First-principles data

1. monoclinic AlB3N4 (Cm): DFT-HSE06 calculated electronic band gap 3.9 eV
2. tetragonal zinc silicate (I-42m): DFT-PBEsol directional harmonic mean hole mass ⟨1/mh*⟩⁻¹ 1.743 mₑ, G_Hill 34.95 GPa, VRH-averaged elastic modulus E 94.66 GPa, c11 138.6 GPa, c12 88.25 GPa
3. AgSn2 (Fm-3m), on the lattice of CuSn2: DFT-HSE06 (remark: without LO-TO splitting) highest optical phonon frequency at Γ 152 cm^-1
4. orthorhombic barium zincate (Cmcm): DFT-PBEsol volume 15 Å^3/atom [measured: BaZnO2 (P3121): volume 16.84 Å³/atom (diffraction)]